First-principles data

DFT-HSE06 gives LaIrO₃ (Pnma) a theoretical smallest direct gap of 2.34 eV, a theoretical fundamental gap including spin–orbit effects of 2.19 eV, a theoretical density of 10.01 g/cm3 and an energy above the lowest-energy combination of other phases of 27 meV per atom.
DFT-HSE06 gives LiCd2AlSiP4 (C2) a theoretical smallest direct gap of 2.05 eV.
DFT-HSE06 gives BaNbF₆ (C2/m) a theoretical smallest direct gap of 2.30 eV.
DFT-HSE06 predicts that monoclinic As2Se3 (P21/c) has a theoretical smallest direct gap of 2.42 eV and a theoretical fundamental gap including spin–orbit effects of 2.18 eV. When it is measured, the band gap is 1.8 eV. When As2Se3 (phase not stated) is measured, the smallest direct gap is 2.0 eV (single crystal, 300 K, optical absorption).
DFT-r2SCAN gives GeTa₂O₆ (Cc) a theoretical smallest direct gap of 2.67 eV.
DFT-HSE06 predicts that W₂Te₂SeS (P2₁/c) has a theoretical smallest direct gap of 1.44 eV and a theoretical fundamental gap including spin–orbit effects of 1.14 eV.
DFT-HSE06 gives PbCu₂GeS₄ (P3₁21) a theoretical smallest direct gap of 2.57 eV, a theoretical fundamental gap including spin–orbit effects of 1.32 eV, a theoretical density of 5.26 g/cm3 and an energy above the lowest-energy combination of other phases of 9 meV per atom. In experiments on PbCu2GeS4 (P31), the smallest direct gap is 1.78 eV (powder, diffuse reflectance) and the band gap is 1.55 eV (powder, diffuse reflectance).
HSE06+D3 predicts that Be₂TeSe (Pna2₁) has a theoretical smallest direct gap of 3.38 eV, a theoretical fundamental gap including spin–orbit effects of 3.01 eV, a theoretical density of 4.99 g/cm3 and an energy above the lowest-energy combination of other phases of 29 meV per atom.